DFT results

Compound	Space group	Case	Method	Volume per atom [A^3/atom]	measured
CaAg2Ge2	I4/mmm, #139	-	DFT (r2SCAN)	20.4	volume = 20.49 Å³/atom (diffraction)
antiperovskite Ba3SnO	Pm-3m	+1.2% biaxial strain in the (110) plane	mBEEF	33.5	unstrained Ba3SnO (Pm-3m): volume = 32.34 Å³/atom (diffraction)